Compound; Symmetry; System; Theory; Result; measured
Sc2CaBa2S6; C2/c; -; r2SCAN meta-GGA; "ρ_calc 3.69 g/cm3; cohesive energy 5.22 eV atom⁻¹"; -
HfScB4; C2/m; -; GGA-PBEsol; bulk modulus K 231 GPa; -
Ti4GeB4N; R-3m; -; GGA-PBEsol; average volume per atom 10.1 Å3/atom; -
Ga2GeTe; I-42d; -; r2SCAN meta-GGA; "ρ_calc 5.32 g/cm3; ΔE vs. competing phases -19 meV atom⁻¹; cohesive energy 3.20 eV atom⁻¹"; -
PdFe2; Immm; -; r2SCAN meta-GGA; "largest site-resolved magnetic moment 3.11 μ_B; μ_0M_s 1.87 T; modulus of the electron spin polarization P(EF) 62 %; energetic preference for ferromagnetism over the lowest-lying alternative ordering 11 meV per magnetic atom"; -
GaFeMn2; Imm2; -; r2SCAN meta-GGA; magnetic moment 0.00 μB/atom; GaFeMn2 (tetragonal Heusler (D0_22-type), I4/mmm): saturation moment per atom 0.1775 μB (5 K, magnetometry)
Ir3HfH; Pm-3m; -; r2SCAN meta-GGA; average volume per atom 12.7 Å3/atom; -
Al2PtAgO4; P2/m; -; r2SCAN, from the optical spectrum; ħω_p (Drude) 2.29 eV; -
SnIn4; R-3m; -; r2SCAN+rVV10; average volume per atom 26.0 Å3/atom; -
WSi12As6; P-1; -; r2SCAN meta-GGA; ΔHf 0.21 eV atom⁻¹; -
CdAsP; I212121; temperature: 600, bands: hse06, carriers: electrons, doping: 19; strained cells' stresses (r2SCAN); longitudinal modulus CL as entered in AMSET 81 GPa; -
GeWO5; I-4; -; r2SCAN meta-GGA; "ρ_calc 6.64 g/cm3; ΔE vs. competing phases 132 meV atom⁻¹; cohesive energy 5.69 eV atom⁻¹"; -